{"compound": "C5Hf2Si3", "space_group": "I-4m2", "method": "r²SCAN", "density [g/cm3]": 6.697, "mean nearest-neighbour distance [Å]": 1.982, "unit-cell edge length a [Å]": 3.243, "c lattice constant [Å]": 23.63, "Hf-site bond length averaged over the 4 nearest neighbours [Å]": 2.129}
{"compound": "CdClO2P", "space_group": "P21/m", "method": "r²SCAN", "density [g/cm3]": 4.281, "mean nearest-neighbour distance [Å]": 1.972, "unit-cell edge length a [Å]": 6.427, "cell length b [Å]": 3.872, "c lattice constant [Å]": 6.777, "conventional-cell β [degrees]": 104.2}
{"compound": "Ca3Mg2Cu2P4", "space_group": "P-3m1", "method": "PBEsol", "density [g/cm3]": 3.304, "mean nearest-neighbour distance [Å]": 2.572, "unit-cell edge length a [Å]": 4.077, "c lattice constant [Å]": 14.65, "average distance from the Ca site to the atoms in its nearest-neighbour shell [Å]": 3.012}
{"compound": "C4MoTi4W", "space_group": "Pm", "method": "r²SCAN", "density [g/cm3]": 7.426, "mean nearest-neighbour distance [Å]": 2.110, "unit-cell edge length a [Å]": 5.261, "cell length b [Å]": 3.038, "c lattice constant [Å]": 7.476, "conventional-cell β [degrees]": 103.6}
{"compound": "GePdTi", "space_group": "Pnma", "method": "r²SCAN", "density [g/cm3]": 8.105, "mean nearest-neighbour distance [Å]": 2.524, "unit-cell edge length a [Å]": 6.402, "cell length b [Å]": 3.845, "c lattice constant [Å]": 7.555, "Pd-site bond length averaged over the 12 nearest neighbours [Å]": 2.797, "measured": "a = 6.371, b = 3.857, c = 7.537 Å (X-ray diffraction, on the paper's own axes)"}
{"compound": "AlO2SSb", "space_group": "P4mm", "method": "HSE06", "density [g/cm3]": 4.849, "mean nearest-neighbour distance [Å]": 2.054, "unit-cell edge length a [Å]": 3.660, "c lattice constant [Å]": 5.439, "Sb-site bond length averaged over the 4 nearest neighbours [Å]": 2.285}
{"compound": "Hf2PtNiGe2", "space_group": "R3m", "method": "HSE06", "density [g/cm3]": 11.70, "mean nearest-neighbour distance [Å]": 2.546, "unit-cell edge length a [Å]": 4.234, "c lattice constant [Å]": 20.74, "average distance from the Hf site to the atoms in its nearest-neighbour shell [Å]": 2.747}
{"compound": "Cd2HgSe6Zn3", "space_group": "P3m1", "method": "r²SCAN", "density [g/cm3]": 5.879, "mean nearest-neighbour distance [Å]": 2.516, "unit-cell edge length a [Å]": 4.161, "c lattice constant [Å]": 20.64, "Se-site bond length averaged over the 4 nearest neighbours [Å]": 2.562}